Q: What does PET-OMAD-S (machine-learned potential) give for disodium oxide (Na2O) [Fm-3m, #225] (-1% strain applied along the [001] axis)?
A: The mean lattice thermal conductivity at 300 K is 7.070 W/(m K), the lattice thermal conductivity across the c axis at 300 K is 7.080 W/(m K), the lattice thermal conductivity along the c axis at 300 K is 7.048 W/(m K) and the mean lattice thermal conductivity at 300 K with a single isotope of each element is 7.071 W/(m K).

Task: estimate the PET-MAD-S 1.6 (machine-learned potential) result for carbon (C) [Fd-3m, #227].
Answer: mean lattice thermal conductivity at 300 K 2238 W/(m K) and mean lattice thermal conductivity at 300 K with a single isotope of each element 3123 W/(m K)
Measurements on it find a thermal conductivity of 2000 W/(m K) (diamond, type I).

Q: What does DFT-PBEsol give for zinc-blende aluminium phosphide [F-43m, #216]?
A: The mean lattice thermal conductivity at 300 K is 86.27 W/(m K) and the mean lattice thermal conductivity at 300 K with a single isotope of each element is 86.27 W/(m K).
Measurements on it find a thermal conductivity of 92 W/(m K) (cubic).

Q: What does DFT-PBEsol give for wurtzite aluminium nitride ((0001) in-plane biaxial strain of -1%)?
A: The mean lattice thermal conductivity at 300 K is 338.5 W/(m K), the lattice thermal conductivity across the c axis at 300 K is 349.8 W/(m K), the lattice thermal conductivity along the c axis at 300 K is 316.0 W/(m K) and the mean lattice thermal conductivity at 300 K with a single isotope of each element is 339.0 W/(m K).
Experiment gives unstrained AlN (P63mc) a thermal conductivity of 260 W/(m K) (substrate ceramic). Experiment gives unstrained AlN (hexagonal, P63mc) a thermal conductivity of 285 W/(m K). Experiment gives unstrained AlN (wurtzite, P63mc) a thermal conductivity of 2.85 W/(cm K) (300 K, highest measured value).

Q: What does DFT-PBEsol give for zinc-blende GaN [F-43m]?
A: The mean lattice thermal conductivity at 300 K is 200.7 W/(m K) and the mean lattice thermal conductivity at 300 K with a single isotope of each element is 277.3 W/(m K).
As measured, GaN (hexagonal, P63mc) has a thermal conductivity of 210 W/(m K).

Task: estimate the PET-MAD-S 1.6 (machine-learned potential) result for cubic cadmium(II) fluoride.
Answer: mean lattice thermal conductivity at 300 K 4.637 W/(m K) and mean lattice thermal conductivity at 300 K with a single isotope of each element 4.652 W/(m K)
In experiments on it, the thermal conductivity is 4.4 W/(m K) (300 K, steady-state longitudinal heat flow).

Q: What does PET-OMat-S+D3(BJ) (machine-learned potential) give for ZnAl2O4 spinel [Fd-3m]?
A: The mean lattice thermal conductivity at 300 K is 26.27 W/(m K) and the mean lattice thermal conductivity at 300 K with a single isotope of each element is 27.07 W/(m K).
When it is measured, the thermal conductivity is 27.3 W/(m K) (ceramic, 97.0% dense, xenon flash).

Task: estimate the PET-OMat-S (machine-learned potential) result for diamond cubic elemental silicon [Fd-3m, #227].
Answer: mean lattice thermal conductivity at 300 K 150.8 W/(m K) and mean lattice thermal conductivity at 300 K with a single isotope of each element 160.0 W/(m K)
As measured, it has a thermal conductivity of 150 W/(m K) (diamond cubic, 300 K).

Q: What does PET-OMat-S (machine-learned potential) give for marcasite-type iron diselenide (+1% strain applied along the [001] axis)?
A: The mean lattice thermal conductivity at 300 K is 25.54 W/(m K) and the mean lattice thermal conductivity at 300 K with a single isotope of each element is 30.58 W/(m K).
In experiments on unstrained FeSe2 (Pnnm), the thermal conductivity is 7.96 W/(m K) (polycrystal, 99.7% dense, 300 K, less the electrons' part, laser flash).

Q: What does PET-OMat-S (machine-learned potential) give for half-Heusler HfNiSi (remark: doubtful)?
A: The mean lattice thermal conductivity at 300 K is 31.86 W/(m K) and the mean lattice thermal conductivity at 300 K with a single isotope of each element is 32.47 W/(m K).

Task: estimate the PET-OMat-S (machine-learned potential) result for GaBP2 [P3m1, #156] (remark: doubtful).
Answer: mean lattice thermal conductivity at 300 K 43.82 W/(m K), lattice thermal conductivity across the c axis at 300 K 45.67 W/(m K), lattice thermal conductivity along the c axis at 300 K 40.13 W/(m K) and mean lattice thermal conductivity at 300 K with a single isotope of each element 46.26 W/(m K)

Task: estimate the PET-MAD-S 1.6 (machine-learned potential) result for calcite lutetium orthoborate.
Answer: mean lattice thermal conductivity at 300 K 7.163 W/(m K), lattice thermal conductivity across the c axis at 300 K 7.134 W/(m K), lattice thermal conductivity along the c axis at 300 K 7.222 W/(m K) and mean lattice thermal conductivity at 300 K with a single isotope of each element 7.238 W/(m K)

Task: estimate the PET-OMat-S (machine-learned potential) result for GaAlSb2 [P-4m2, #115].
Answer: mean lattice thermal conductivity at 300 K 30.03 W/(m K), lattice thermal conductivity across the c axis at 300 K 30.61 W/(m K), lattice thermal conductivity along the c axis at 300 K 28.86 W/(m K) and mean lattice thermal conductivity at 300 K with a single isotope of each element 30.53 W/(m K)

Task: estimate the DFT-PBEsol result for zinc-blende CdSe [F-43m] (at 1.5 GPa).
Answer: mean lattice thermal conductivity at 300 K 7.147 W/(m K) and mean lattice thermal conductivity at 300 K with a single isotope of each element 7.382 W/(m K)
Measurements on CdSe (wurtzite, P63mc) at ambient pressure find a thermal conductivity of 6.2 W/(m K) (single crystal).

Task: estimate the PET-OMat-S (machine-learned potential) result for BN [F-43m] (+2.4% uniaxial strain along [110]).
Answer: mean lattice thermal conductivity at 300 K 678.9 W/(m K) and mean lattice thermal conductivity at 300 K with a single isotope of each element 1404 W/(m K)
Measurements on unstrained BN (cubic, F-43m) find a thermal conductivity of 6 W/(cm K) (300 K).

Q: What does PET-MAD-S 1.6+D3(BJ) (machine-learned potential) give for Ga2AlSb3 [I-4m2, #119]?
A: The mean lattice thermal conductivity at 300 K is 37.49 W/(m K), the lattice thermal conductivity across the c axis at 300 K is 40.67 W/(m K) and the mean lattice thermal conductivity at 300 K with a single isotope of each element is 38.22 W/(m K).

Q: What does PET-OMat-S (machine-learned potential) give for Sr2ZnN2 [I4/mmm, #139] (at 20 GPa)?
A: The mean lattice thermal conductivity at 300 K is 13.28 W/(m K), the lattice thermal conductivity across the c axis at 300 K is 12.67 W/(m K), the lattice thermal conductivity along the c axis at 300 K is 14.49 W/(m K) and the mean lattice thermal conductivity at 300 K with a single isotope of each element is 13.73 W/(m K).

Task: estimate the PET-OMat-S (machine-learned potential) result for Li2O [Fm-3m].
Answer: mean lattice thermal conductivity at 300 K 20.12 W/(m K) and mean lattice thermal conductivity at 300 K with a single isotope of each element 20.83 W/(m K)

Task: estimate the DFT-PBEsol result for MgZnO2 [R-3m, #166] ((11-20) in-plane biaxial strain of -1.5%) (remark: doubtful).
Answer: mean lattice thermal conductivity at 300 K 12.44 W/(m K), lattice thermal conductivity along the c axis at 300 K 10.44 W/(m K) and mean lattice thermal conductivity at 300 K with a single isotope of each element 12.81 W/(m K)

Q: What does PET-OMAD-S (machine-learned potential) give for YNiSb [F-43m] (+2.4% biaxial strain in the (001) plane)?
A: The mean lattice thermal conductivity at 300 K is 6.515 W/(m K), the lattice thermal conductivity across the c axis at 300 K is 6.072 W/(m K), the lattice thermal conductivity along the c axis at 300 K is 7.400 W/(m K) and the mean lattice thermal conductivity at 300 K with a single isotope of each element is 6.644 W/(m K).
Experiment gives unstrained YNiSb (F-43m) a thermal conductivity of 2.3 W/(m K) (300 K, lattice part).

Task: estimate the PET-OMAD-S (machine-learned potential) result for ScB3N4 [P-43m, #215].
Answer: mean lattice thermal conductivity at 300 K 11.97 W/(m K) and mean lattice thermal conductivity at 300 K with a single isotope of each element 12.01 W/(m K)

Q: What does PET-OMat-S (machine-learned potential) give for BeZn2S2Se [P3m1, #156] ((0001) in-plane biaxial strain of +1.5%)?
A: The mean lattice thermal conductivity at 300 K is 5.528 W/(m K), the lattice thermal conductivity across the c axis at 300 K is 5.707 W/(m K), the lattice thermal conductivity along the c axis at 300 K is 5.172 W/(m K) and the mean lattice thermal conductivity at 300 K with a single isotope of each element is 5.691 W/(m K).

Q: What does PET-OMat-S (machine-learned potential) give for half-Heusler TiNiGe [F-43m, #216] (at 6 GPa)?
A: The mean lattice thermal conductivity at 300 K is 23.47 W/(m K) and the mean lattice thermal conductivity at 300 K with a single isotope of each element is 25.75 W/(m K).

Task: estimate the DFT-PBEsol result for zinc-blende indium(III) phosphide [F-43m, #216] (at 6 GPa).
Answer: mean lattice thermal conductivity at 300 K 44.67 W/(m K) and mean lattice thermal conductivity at 300 K with a single isotope of each element 45.13 W/(m K)
In experiments on InP (F-43m) at ambient pressure, the thermal conductivity is 68 W/(m K) (300 K, handbook value).

Q: What does PET-MAD-S 1.6 (machine-learned potential) give for zinc-blende boron monoarsenide?
A: The mean lattice thermal conductivity at 300 K is 1180 W/(m K) and the mean lattice thermal conductivity at 300 K with a single isotope of each element is 1344 W/(m K).
In the lab, it shows a thermal conductivity of 1300 W/(m K) (zincblende, single crystal, 298 K, nearly defect-free).

Task: estimate the PET-MAD-S 1.6 (machine-learned potential) result for magnesite (magnesium carbonate) ((10-10) in-plane biaxial strain of -0.8%).
Answer: mean lattice thermal conductivity at 300 K 17.47 W/(m K), lattice thermal conductivity across the c axis at 300 K 17.31 W/(m K), lattice thermal conductivity along the c axis at 300 K 17.78 W/(m K) and mean lattice thermal conductivity at 300 K with a single isotope of each element 17.89 W/(m K)
Measurements on unstrained MgCO3 (magnesite, R-3c) find a thermal conductivity of 5.83 W/(m K), a thermal conductivity of 5.84 W/(m K) (293 K) and a thermal conductivity of 5.83 W/(m K) (polycrystal, 298 K).

Q: What does PET-OMat-S (machine-learned potential) give for disilicon dinitride oxide (Si2N2O) [Cmc21, #36] (at 6 GPa)?
A: The mean lattice thermal conductivity at 300 K is 70.14 W/(m K) and the mean lattice thermal conductivity at 300 K with a single isotope of each element is 71.16 W/(m K).

Q: What does PET-MAD-S 1.6 (machine-learned potential) give for antifluorite dipotassium sulfide (at 1.5 GPa)?
A: The mean lattice thermal conductivity at 300 K is 6.005 W/(m K) and the mean lattice thermal conductivity at 300 K with a single isotope of each element is 6.051 W/(m K).

Q: What does PET-MAD-S 1.6 (machine-learned potential) give for GaAl2N3 [P-3m1]?
A: The mean lattice thermal conductivity at 300 K is 15.99 W/(m K), the lattice thermal conductivity across the c axis at 300 K is 16.38 W/(m K), the lattice thermal conductivity along the c axis at 300 K is 15.20 W/(m K) and the mean lattice thermal conductivity at 300 K with a single isotope of each element is 16.07 W/(m K).

Task: estimate the DFT-PBEsol result for zinc-blende SiGe [F-43m, #216] (at 0.5 GPa).
Answer: mean lattice thermal conductivity at 300 K 106.7 W/(m K) and mean lattice thermal conductivity at 300 K with a single isotope of each element 145.1 W/(m K)

Task: estimate the PET-OMat-S (machine-learned potential) result for potassium lanthanum sulfide (KLaS2) [R-3m, #166] (at 4.5 GPa).
Answer: mean lattice thermal conductivity at 300 K 6.151 W/(m K), lattice thermal conductivity across the c axis at 300 K 7.002 W/(m K), lattice thermal conductivity along the c axis at 300 K 4.449 W/(m K) and mean lattice thermal conductivity at 300 K with a single isotope of each element 6.189 W/(m K)

Q: What does PET-OMat-S (machine-learned potential) give for zinc-blende ZnSe [F-43m] (at 1.5 GPa)?
A: The mean lattice thermal conductivity at 300 K is 18.11 W/(m K) and the mean lattice thermal conductivity at 300 K with a single isotope of each element is 19.06 W/(m K).
Experiment gives ZnSe (F-43m) at ambient pressure a thermal conductivity of 0.19 W/(cm K) (298 K).